Simulation summary

When tetragonal Ir5 Pt3 in P4/mmm is calculated with DFT (LDA), the density of states within about 0.2 eV of the Fermi level is 1.243 states/eV per atom.
We ran DFT-PBEsol on osbornite (titanium nitride) and found that its electron-phonon coupling constant λ is 0.672 and its electrons' mean free path at 300 K is 4.339 nm.
We ran DFT-PBEsol on tetragonal Cu3 Ni1 Y4 in P4/mmm and found that its bulk modulus is 82 GPa.
We ran HISS on CaAl2La in Fm-3m (remark: without LO-TO splitting) and found that its highest zone-center phonon frequency is 228 cm⁻¹.
When monoclinic NaO3 (sodium ozonide) in P21 (+1% strain along [001], no Poisson relaxation) is calculated with DFT-PBEsol, the lowest optical phonon at the zone centre (negative if imaginary) is 73.41 cm⁻¹.
When orthorhombic Al1 As1 In1 P1 in Pmm2 (+1.5% [001] uniaxial strain) is calculated with DFT-PBEsol, the volume is 24.1 Å³ per atom.
We ran DFT (LDA) on cubic Co4 Ge3 Si1 V4 in P-43m (remark: doubtful) and found that its hole mass (harmonic mean over directions) is 1.388 m_e.
We ran DFT-r2SCAN on rhombohedral Cd6 S5 Se1 in R3m and found that its mean electron effective mass is 0.14 electron masses.
We ran TM on Hg5Se4Te in R3m (+1.2% uniaxial strain along [0001]) and found that its computed band gap is 0.00 eV.
When orthorhombic Al1 V2 in Fmmm is calculated with N12, the density of states within about 0.2 eV of the Fermi level is 0.935 states/eV per atom, the mean Fermi velocity is 2.891 10⁵ m/s, the Drude plasma energy (mean over directions) is 4.371 eV and the resistivity times mean free path, ρλ (mean over directions) is 9.950 10⁻¹⁶ Ω m².
We ran rMS-RPBEl on tetragonal Al1 Ni6 Zr1 in P4/mmm and found that its formation energy is -0.45 eV per atom.
When tetragonal Ca2 O7 Sr1 Ti2 in I4/mmm is calculated with DFT-PBEsol, the elastic constant C13 is 98.73 GPa, the elastic constant C33 is 293.9 GPa, the elastic constant C44 is 89.65 GPa, the Poisson's ratio (Hill average) is 0.254, the longitudinal speed of sound in a polycrystal is 8.206 km/s and the transverse speed of sound in a polycrystal is 4.715 km/s.
When tetragonal Ag1 Pd1 in P4/mmm (superlattice, 3/3 stacking) is calculated with DFT-r2SCAN, the density is 11.11 g/cm³, the mean distance to the nearest neighbour is 2.795 Å, the lattice constant a is 2.820 Å, the lattice constant c is 12.08 Å, the mean distance from Ag to its 12 nearest neighbours is 2.861 Å and the mean distance from Pd to its 12 nearest neighbours is 2.799 Å.
We ran AM05 on InMnGaF6 in P312 (-3% biaxial strain in the (0001) plane) and found that its net magnetic moment is 0.56 μB per atom.
When rhombohedral ordered Ba0.8Sr0.2Te in R-3m (+2.4% [0001] uniaxial strain) is calculated with DFT-r2SCAN, the volume is 43.1 Å³ per atom.
We ran DFT-r2SCAN on ZrCo4Cu in F-43m (remark: doubtful) and found that its formation energy is -0.13 eV per atom.
We ran DFT-HSE06 on monoclinic Li1 Mg3 O4 Tl1 in Cm and found that its volume is 12.7 Å³ per atom.
When rhombohedral Al2CO (aluminum monoxycarbide) in R-3m (at 3 GPa) is calculated with DFT-HSE06, the computed band gap is 1.83 eV.
We ran DFT-PBEsol on rhombohedral Ca1 F6 Re1 in R-3 (under biaxial strain of +2% in the (11-20) plane) and found that its net magnetic moment is 0.38 μB per atom.
We ran DFT-r2SCAN on tetragonal Cs1 Li1 Na1 S4 Ta1 in I-4 (at 4 GPa) and found that its computed band gap is 2.88 eV.
When tetragonal Ga1 Sc1 Zn2 in P4/mmm is calculated with DFT-r2SCAN, the lattice constant a is 4.002 Å, the lattice constant c is 4.104 Å, the density is 6.201 g/cm³ and the mean distance to the nearest neighbour is 2.830 Å.
We ran DFT (LDA) on cubic Mg4 O8 Si1 Sn1 in F-43m (remark: doubtful: it includes the strain energy of another functional's geometry) and found that its energy of mixing from Mg2SiO4 and Mg2SnO4 in the Fd-3m structure is 27.99 meV/atom.
When tetragonal Ag1 Cu5 in P4/mmm is calculated with DFT-PBEsol (remark: without LO-TO splitting), the highest zone-center phonon frequency is 250 cm⁻¹.
We ran r2SCAN+D3(BJ) on triclinic S5 Sn1 Te1 Ti2 in P1 and found that its volume is 22.5 Å³ per atom.
We ran DFT-r2SCAN on ZnSnCl6 in R-3 (on the lattice of CdSnCl6) and found that its computed smallest direct gap is 2.162 eV.
We ran r2SCAN+D3(BJ) on orthorhombic O4 Pt1 Sr2 in Cmmm and found that its highest zone-centre vibration of the computed cell is 533.8 cm⁻¹.
We ran DFT-PBEsol on monoclinic Cu2 S1 Te2 Ti1 in C2/m and found that its formation energy is -0.55 eV per atom.
When cubic YB6 (yttrium hexaboride) in Pm-3m is calculated with DFT-HSE06, the density of states within about 0.2 eV of the Fermi level is 0.104 states/eV per atom.
When BaCuGaSn2 in I4mm is calculated with optB86b-vdW, the computed band gap is 0.00 eV.
When cubic Mg1 Ni1 Ru1 Zr1 in F-43m (lattice fixed to that of ZrRuNiIn) is calculated with BEEF-vdW, the net magnetic moment is 0.00 μB per atom.
When rhombohedral Nb2 Ta1 V3 in R-3m is calculated with SevenNet-0 (machine-learned potential), the volume is 16.2 Å³ per atom.
In experiments on SiC (51-layer polytype, R3m) at ambient pressure, the volume is 10.34 Å³/atom (diffraction). When hexagonal SiC (silicon carbide) in P-6m2 (at 1 GPa) is calculated with DFT (LDA), the volume is 12.7 Å³ per atom.